crystal, space group, case, experiment, theory, remark, result
orthorhombic Sc2SnTe4, Pnma, -, -, "the study of doping limits (r2SCAN+rVV10, against HSE06's band edges)", -, p-type doping limit above the VBM -0.07 eV; n-type pinning energy below the CBM 0.48 eV; lower of the n-type and p-type doping limits -0.07 eV
monoclinic Cd2Zn2Te3Se, C2, -, -, HSEsol, -, net magnetization 0.00 Bohr magnetons per atom
orthorhombic RuIr2, Immm, -, -, DFT (r2SCAN), -, "electrical resistivity due to phonon scattering at 300 K in the direction of highest conductivity, calculated with r²SCAN 6.62 μΩ-cm; ratio of the largest to the smallest principal resistivity calculated with r2SCAN 1.13; ρ_ph(77 K) from Ziman's formula with r2SCAN 0.94 μΩ-cm; phonon-limited temperature coefficient of resistivity α (r2SCAN, 300 K) 0.368 % per K; Drude momentum relaxation time at T = 300 K calculated with r²SCAN 8.0 fs; Drude plasma frequency calculated with r2SCAN 9.24 eV"
PbZrO3, Amm2, -, -, DFT (r2SCAN), with spin-orbit coupling, E_hull (compound itself excluded from the hull) 56 meV per atom
NH4NO3, P-421m, -, "NH4NO3 (P42): volume 8.65 Å³/atom (123 K, diffraction)", r2SCAN+rVV10, -, cell volume per atom 8.1 Å3/atom
Ge3Te2Se, P-3m1, -, -, DFT (r2SCAN), -, electronic dielectric permittivity ε_el (r2SCAN meta-GGA) 76.93
orthorhombic Mg2SnGeN4, Pmn21, Ni_i, -, "the study of a defect (r2SCAN, against HSE06's band edges)", -, "defect formation energy at mid-gap under the most favorable growth conditions 3.42 eV; formation energy of the interstitial with the Fermi level at midgap, referenced to the pure element 3.00 eV"
MnP-type NiSi, Pnma, -, -, r2SCAN with the RPA's correction, -, average vacancy-set energy with RPA correction 1.34 eV
monoclinic Ag2Ga2Te3S, C2, -, -, DFT (r2SCAN), -, electronic dielectric permittivity ε_el (r2SCAN meta-GGA) 8.99
cubic Mo4Ni2C, Fd-3m, -, -, DFT (r2SCAN), -, bulk modulus B_0 289 GPa
trigonal Al15RhW8O48, P312, -, -, hybrid DFT (HSE06), -, theoretical bandgap 3.01 eV
MoSi2-type Au2Al, I4/mmm, no spin, -, DFT (r2SCAN), -, cell volume per atom 16.4 Å3/atom